monoclinic YCO in No. 12 | optPBE-vdW | mean atomic volume 14 A^3/atom
tetragonal InNi2Sn in No. 123 | r2SCAN+rVV10 | mean atomic volume 15 A^3/atom
rhombohedral CsRbHCl in No. 160, under biaxial strain of +1.6% in the (0001) plane | PET-OMat-S (machine-learned potential) | mean atomic volume 37 A^3/atom
orthorhombic BaCu4As2 in No. 65, under biaxial strain of -1.2% in the (100) plane | HSE06 hybrid DFT | mean atomic volume 19 A^3/atom [expt.: unstrained BaCu4As2 (R-3m): volume = 18.09 Å³/atom (diffraction)]
triclinic Li2Cd2BrCl5 in No. 1 | MACE-MPA-0 (machine-learned potential) | mean atomic volume 23 A^3/atom
tetragonal KLiSe in No. 129 | PBEsol+D3(BJ) | mean atomic volume 22 A^3/atom [expt.: volume = 24.62 Å³/atom (diffraction)]
PdGeTe in Pmn21 | r2SCAN+SOC | mean atomic volume 22 A^3/atom
orthorhombic ZrCoZn in No. 63 | r2SCAN+rVV10 | mean atomic volume 15 A^3/atom